Band gap: theory against experiment

### galena (PbS)
| source | value | notes |
|---|---|---|
| HSE06@PBE | 0.50 eV | calculated |
| r2SCAN meta-GGA | 0.43 eV | calculated |
| HSE06 hybrid DFT | 0.61 eV | calculated |
| DFT (PBEsol) | 0.18 eV | calculated |
| GW (G0W0@PBE) | 0.49 eV | calculated |
| expt. | 0.41 eV | cubic, 298 K |

### Ta2B (I4/mcm)
| source | value | notes |
|---|---|---|
| optB88-vdW | 0.00 eV | calculated |
| DFT-LDA | 0.00 eV | calculated |
| HSE06 hybrid DFT | 0.00 eV | calculated |
| DFT (PBEsol) | 0.00 eV | calculated |
| r2SCAN meta-GGA | 0.00 eV | calculated |
| expt. | 0 eV | C16 (Al2Cu type), a metal, no gap |

### purple gold (AuAl2)
| source | value | notes |
|---|---|---|
| DFT-LDA | 0.00 eV | calculated |
| PW91+SOC | 0.00 eV | calculated |
| GW (G0W0@PBE) | 0.00 eV | calculated |
| rMS-RPBEl | 0.00 eV | calculated |
| r2SCAN meta-GGA | 0.00 eV | calculated |
| expt. | 0 eV | a metal, no gap |

### CeCo2Si2 (I4/mmm)
| source | value | notes |
|---|---|---|
| DFT-LDA | 0.00 eV | calculated |
| DFT (PBE) | 0.00 eV | calculated |
| r2SCAN meta-GGA | 0.00 eV | calculated |
| r²SCAN+rVV10 | 0.00 eV | calculated |
| DFT (PBEsol) | 0.00 eV | calculated |
| expt. | 0 eV | a metal, no gap |

### 4H-CdI2
| source | value | notes |
|---|---|---|
| DFT (PBEsol) | 2.04 eV | calculated |
| DFT-LDA | 2.00 eV | calculated |
| r2SCAN meta-GGA | 2.60 eV | calculated |
| HSE06 hybrid DFT | 3.12 eV | calculated |
| PBE+D4 | 2.16 eV | calculated |
| expt. | 3.2 eV | an indirect gap, at an unstated temperature, by optical absorption, on a single crystal |
| expt. | 3.47 eV | an indirect gap, at an unstated temperature, from the absorption edge |

### rock-salt ThSe
| source | value | notes |
|---|---|---|
| DFT (PBEsol) | 0.00 eV | calculated |
| HSE06 hybrid DFT | 0.00 eV | calculated |
| r²SCAN+rVV10 | 0.00 eV | calculated |
| r2SCAN meta-GGA | 0.00 eV | calculated |
| DFT (PBE) | 0.00 eV | calculated |
| expt. | 0 eV | a metal, no gap |

### α-Ta2C (P-3m1)
| source | value | notes |
|---|---|---|
| r2SCAN meta-GGA | 0.00 eV | calculated |
| GW (G0W0@PBEsol) | 0.00 eV | calculated |
| HSE06 hybrid DFT | 0.00 eV | calculated |
| DFT-LDA | 0.00 eV | calculated |
| DFT (PBEsol) | 0.00 eV | calculated |
| expt. | 0 eV | a metal, no gap |

### WP2 (Cmc21)
| source | value | notes |
|---|---|---|
| DFT-LDA | 0.00 eV | calculated |
| HSE06 hybrid DFT | 0.00 eV | calculated |
| r2SCAN meta-GGA | 0.00 eV | calculated |
| DFT (PBE) | 0.00 eV | calculated |
| DFT (PBEsol) | 0.00 eV | calculated |
| expt. | 0 eV | a metal, no gap |

### ScAu2Al (Fm-3m)
| source | value | notes |
|---|---|---|
| r2SCAN meta-GGA | 0.00 eV | calculated |
| DFT-LDA | 0.00 eV | calculated |
| WC | 0.00 eV | calculated |
| DFT (PBEsol) | 0.00 eV | calculated |
| DFT (PBE) | 0.00 eV | calculated |
| expt. | 0 eV | a metal, no gap |

### alpha-CaSiN2
| source | value | notes |
|---|---|---|
| DFT (PBE) | 3.45 eV | calculated |
| DFT-LDA | 3.50 eV | calculated |
| PBE0 | 5.50 eV | calculated |
| vdW-DF-cx | 3.58 eV | calculated |
| r2SCAN meta-GGA | 4.02 eV | calculated |
| expt. | 4.16 eV | optical gap, orthorhombic, approximate value, diffuse reflection spectrum |
| expt. | 4.5 eV | optical gap, at an unstated temperature, by diffuse reflectance |

### cubic Laves phase LaIr2
| source | value | notes |
|---|---|---|
| DFT (PBEsol) | 0.00 eV | calculated |
| HSE06 hybrid DFT | 0.00 eV | calculated |
| PBEsol+SOC | 0.00 eV | calculated |
| r2SCAN meta-GGA | 0.00 eV | calculated |
| TPSS | 0.00 eV | calculated |
| expt. | 0 eV | a metal, no gap |

### harmunite (CaFe2O4)
| source | value | notes |
|---|---|---|
| HSE06 hybrid DFT | 2.78 eV | calculated |
| r²SCAN+U+rVV10 | 1.87 eV | calculated |
| r²SCAN+U | 1.89 eV | calculated |
| r2SCAN meta-GGA | 1.05 eV | calculated |
| expt. | 1.9 eV | orthorhombic |
| expt. | 1.92 eV | powder, diffuse reflectance |